r2SCAN+rVV10 gives monoclinic Ba6PtSb2N in P2_1/c a mean Bader basin volume (Ba) of 31.2 Å³, a mean Bader basin volume (Pt) of 40.3 Å³, a mean Bader basin volume (Sb) of 59.8 Å³ and a mean Bader basin volume (N) of 20.8 Å³.
r2SCAN predicts that tetragonal Nb2RhAu in P4/mmm has an interband ε2 (0.5 eV) of 60, an interband ε2 (0.75 eV) of 44, an interband ε2 (1 eV) of 42, an interband ε2 (1.25 eV) of 43, an interband ε2 (1.5 eV) of 43 and an interband ε2 (2 eV) of 26.
r2SCAN+rVV10 gives monoclinic Ga2TeSe2 in Cc an energy of formation of -0.57 eV/atom.
r2SCAN gives tetragonal Mn3Pt in I4/mmm (remark: metallic, and in good metals electrons carry most of the heat) a bulk over shear modulus of 1.73, a longitudinal sound speed of 4.63 km/s, a transverse sound speed of 2.64 km/s, a mean sound speed of 2.94 km/s, a Debye temperature of 358 K and a minimum lattice thermal conductivity of 0.92 W/(m K).
r2SCAN+rVV10 predicts that monoclinic Li3(TeO3)(OH) in P2_1/m has a volume of 11.3 Å³/atom. In experiments on it, the volume is 11.85 Å³/atom (293 K, diffraction).
r2SCAN gives rhombohedral ordered W0.875Mo0.125 in R-3m a resistivity times mean free path along worst axis of 9.82 ×10⁻¹⁶ Ω m².
r2SCAN+rVV10 predicts that C15H18N2O in P1 has a mean electron mass of 2.60 m_e.
r2SCAN gives trigonal NbVGaC in P-3m1 (remark: metallic, and in good metals electrons carry most of the heat) a bulk over shear modulus of 1.69, a longitudinal sound speed of 6.76 km/s, a transverse sound speed of 3.89 km/s, a mean sound speed of 4.32 km/s, a Debye temperature of 544 K and a minimum lattice thermal conductivity of 1.4 W/(m K).
r2SCAN predicts that Zr8Pd3In in P4/mmm has a volume of 20.7 Å³/atom.
r2SCAN+rVV10 gives hexagonal Ba3CrS5 in P6_3/mcm a states at the Fermi level per eV per atom of its element (Ba 5d) of 0.014, a states at the Fermi level per eV per atom of its element (Cr 3d) of 0.009 and a states at the Fermi level per eV per atom of its element (S 3p) of 0.10.
r2SCAN gives orthorhombic Ba2Zn3Sn5 in Ibam a mean Bader basin volume (Ba) of 28.4 Å³, a mean Bader basin volume (Zn) of 20.1 Å³ and a mean Bader basin volume (Sn) of 31.0 Å³.
r2SCAN gives tetragonal Ca2PtGa12 in P4/mmm a states at the Fermi level of 0.26 per eV per atom.